DFT results

## rhombohedral SbI₃
MACE-MPA-0+D3(BJ) (machine-learned potential) results
formation energy per atom: -0.7 eV atom⁻¹
measured: formation enthalpy = -100 kJ/mol, or -0.26 eV per atom (at 298 K)